DFT results

half-Heusler MnPdSb by SevenNet-l3i5 (machine-learned potential) -> average volume per atom 20 Å³/atom; vs experiment: volume 20.16 Å³/atom (diffraction)
ReSeTe (space group P-6m2, no. 187) by PBEsol -> DOS near EF (about ±0.2 eV) 0.963 states/eV per atom
GeSi2N4 (space group Cc), -1% biaxial strain in the (001) plane by mBJ -> calculated band gap 4.5 eV
scheelite-type hafnium germanate by PBE (remark: without LO-TO splitting) -> ω_max(Γ) 749 cm⁻¹
cubic perovskite lead metastannate, 7.5 GPa by r2SCAN -> average volume per atom 13 Å³/atom; vs experiment: PbSnO3 (Fd-3m) at ambient pressure: volume 15.39 Å³/atom (diffraction)
HfZr2S6 (space group P-3m1, no. 164), -3% biaxial strain parallel to (0001) by PBEsol -> unit cell dimension a 4.545 Å, length of lattice vector c 9.367 Å, theoretical density 5.482 g/cm³, avg. NN distance rNN 2.565 Å, smallest first-neighbour distance of zirconium 2.572 Å, distance from Zr to its farthest first-shell neighbor 2.685 Å
GeZn6O7 (space group C2/m, no. 12) by MACE-MPA-0 (machine-learned potential) (remark: without LO-TO splitting) -> ω_max(Γ) 470 cm⁻¹
MnFe3Pd2Pt2 (space group P4mm, no. 99), -1.2% axial strain in the [001] direction by PBE -> DOS near EF (about ±0.2 eV) 0.700 states/eV per atom, electron spin polarization in an energy window around EF -51.34 %, largest on-site spin moment 3.705 Bohr magnetons, elastic strain energy 1.080 meV atom⁻¹, uniaxial tensile stress (negative in compression) -1.882 GPa
Y2Se3, sheet by HSE06@PBE -> VBM depth below vacuum 7.2 eV
ordered Sc0.75Al0.25N (space group C2/m, no. 12), under +2.25% shear between [100] and [010] by PBE -> hole eff. mass (directional harmonic avg.) 0.410 m₀, elastic strain energy 2.137 meV atom⁻¹, shear component of the stress tensor 2.837 GPa
Sc2InN3 (space group I4/mmm, no. 139) by PBE -> minimum optical phonon frequency ω_min at the Γ point (imaginary modes negative) 130.1 cm⁻¹
2H-gallium monosulfide, +1.5% biaxial strain parallel to (0001) by LDA -> minimum optical phonon frequency ω_min at the Γ point (imaginary modes negative) 21.25 cm⁻¹
ordered Sc0.25In0.25Al0.5N (space group P2/m, no. 10), +2% biaxial strain in (001), no Poisson relaxation by PET-OMat-S (machine-learned potential) -> elastic strain energy 12.60 meV atom⁻¹, direction-averaged in-plane stress σip (positive for tension) 9.345 GPa
Zn2PbSn (space group Pm), -1% biaxial strain in the (001) plane by PBEsol -> DOS near EF (about ±0.2 eV) 0.402 states/eV per atom, avg. Fermi velocity vF 11.16 10⁵ m/s
bismuth(III) chloride (space group C2/m, no. 12) by PBE+D3(BJ) -> theoretical density 4.170 g/cm³, avg. NN distance rNN 2.738 Å, unit cell dimension a 6.974 Å, lattice parameter b 12.05 Å, length of lattice vector c 6.405 Å, β (conventional cell) 111.1 deg; vs experiment: BiCl3 (Pna21): density 4.75 g/cm³ (given as specific gravity)
Mg3Al2N4 (space group C2/c, no. 15), +1% biaxial strain parallel to (100) by SevenNet-0 (machine-learned potential) -> elastic strain energy 1.561 meV atom⁻¹, direction-averaged in-plane stress σip (positive for tension) 2.213 GPa
CsCu2Br3 (space group Cmcm, no. 63), +1% uniaxial deformation along [010], cell otherwise fixed by r2SCAN -> hole eff. mass (directional harmonic avg.) 2.106 m₀, elastic strain energy 0.045 meV atom⁻¹, uniaxial tensile stress (negative in compression) 0.159 GPa
ordered TiSi0.5Ge0.5 (space group Pmmm, no. 47) by PBEsol -> unit cell dimension a 3.627 Å, lattice parameter b 3.773 Å, length of lattice vector c 4.352 Å, theoretical density 5.479 g/cm³, avg. NN distance rNN 2.617 Å, smallest first-neighbour distance of silicon 2.617 Å
HfSSe (space group P3m1, no. 156), under +3% shear between [1-100] and [11-20] by PBE+D3(BJ) -> elastic strain energy 3.437 meV atom⁻¹, shear component of the stress tensor 1.603 GPa
LaLuAl2O6 (space group I-42m, no. 121), -1% axial strain in the [110] direction by PBE -> unit cell dimension a 5.285 Å, length of lattice vector c 7.601 Å, theoretical density 7.255 g/cm³, avg. NN distance rNN 2.005 Å, smallest first-neighbour distance of lanthanum 2.492 Å, distance from La to its farthest first-shell neighbor 2.907 Å
TiTaGe2 (space group Pmm2), +3.6% biaxial strain in the (001) plane, other dimensions held by PBEsol -> DOS near EF (about ±0.2 eV) 0.492 states/eV per atom, avg. Fermi velocity vF 5.789 10⁵ m/s, elastic strain energy 43.33 meV atom⁻¹, direction-averaged in-plane stress σip (positive for tension) 11.25 GPa
osbornite (titanium(III) nitride) by PW91 -> DOS near EF (about ±0.2 eV) 0.429 states/eV per atom, avg. Fermi velocity vF 6.946 10⁵ m/s
VSe4 (space group C2/c, no. 15) by LDA+U (remark: doubtful: the gap is so narrow that the bands may be crossed or inverted) -> calculated band gap 0.1 eV
H2CdGeO4 (space group Pm, no. 6), -3% biaxial strain parallel to (001) by PBE+D3(BJ) -> calculated lowest direct bandgap 1.535 eV
Fe2Mo (space group P6_3/mmc, no. 194), -1% axial strain in the [11-20] direction by PBEsol (remark: doubtful) -> DOS near EF (about ±0.4 eV) 1.210 states/eV per atom, electron spin polarization in an energy window around EF 10.25 %, largest on-site spin moment 1.181 Bohr magnetons
witherite (BaCO3) (space group Pnma) by HSE06@PBE -> calculated lowest direct bandgap 6.422 eV
TiBiSc2O6 (space group R32, no. 155) by r2SCAN -> magnetic moment per atom 0.1 Bohr magnetons per atom
Pb3S2Se (space group Immm, no. 71), +1.5% uniaxial deformation along [100], cell otherwise fixed by PBEsol (remark: without LO-TO splitting) -> ω_max(Γ) 195 cm⁻¹
TiTa3O8 (space group P2/m, no. 10) by rVV10 -> DOS near EF (about ±0.4 eV) 0.476 states/eV per atom, electron spin polarization in an energy window around EF 18.89 %, largest on-site spin moment 0.374 Bohr magnetons
ScPb2NbO6 (space group Pmm2, no. 25) by r2SCAN -> calculated lowest direct bandgap 2.747 eV; vs experiment: ScPb2NbO6 (alloy, Pm-3m): band gap 3.2 eV (optical absorption edge)
barium metaantimonate (space group P-31m, no. 162), -1.2% biaxial strain parallel to (11-20) by PBEsol (remark: without LO-TO splitting) -> ω_max(Γ) 650 cm⁻¹
Sc2AlN3 (space group I-4m2, no. 119) by GW (G0W0@PBE) -> calculated lowest direct bandgap 3.497 eV